{"compound": "hcp Os", "system": "at 6 GPa", "experimental value": "Os (P63/mmc) at ambient pressure: volume 13.98 Å³/atom (diffraction)", "method": "DFT (PBE)", "average volume per atom [Å3/atom]": 14.1}
{"compound": "Se₃Cl₂", "space_group": "P2₁/c, #14", "system": "+1.2% uniaxial strain along [100]", "method": "PBE+D3(BJ)", "average volume per atom [Å3/atom]": 26.0}
{"compound": "Ba₂ZrTiO₆", "space_group": "Fm3̄m, #225", "system": "at 5 GPa", "method": "DFT (PBE)", "average volume per atom [Å3/atom]": 13.7}
{"compound": "In4GaAlAs6", "space_group": "Cm", "method": "DFT (PBEsol)", "average volume per atom [Å3/atom]": 26.3}
{"compound": "Ti₂MoN₃", "space_group": "P3̄m1, #164", "method": "MACE-MPA-0 (machine-learned potential)", "average volume per atom [Å3/atom]": 9.8}
{"compound": "AlNbO₄", "space_group": "P4̄m2, #115", "method": "PET-OMat-S (machine-learned potential)", "average volume per atom [Å3/atom]": 10.3}
{"compound": "ZrSi", "space_group": "Fm-3m", "experimental value": "ZrSi (Cmcm): volume 17.49 Å³/atom (diffraction)", "method": "DFT-LDA", "average volume per atom [Å3/atom]": 18.6}
{"compound": "NaSb", "space_group": "P6₃/mmc, #194", "system": "started as wurtzite", "experimental value": "NaSb (P21/c): volume 29.80 Å³/atom (diffraction)", "method": "DFT (PBE)", "average volume per atom [Å3/atom]": 37.5}
{"compound": "Zn2As3I", "space_group": "C2/c", "method": "DFT (PBE)", "average volume per atom [Å3/atom]": 24.3}
{"compound": "NiMoP2", "space_group": "P63/mmc", "system": "+2.4% uniaxial strain along [0001]", "method": "DFT-LDA", "average volume per atom [Å3/atom]": 13.0}
{"compound": "Ru₄IrCu₃Al₆", "space_group": "Amm2, #38", "system": "+0.5% biaxial strain in the (001) plane", "method": "DFT (PBEsol)", "average volume per atom [Å3/atom]": 13.1}
{"compound": "Al₂NP", "space_group": "P4̄m2, #115", "method": "revPBE", "average volume per atom [Å3/atom]": 15.3}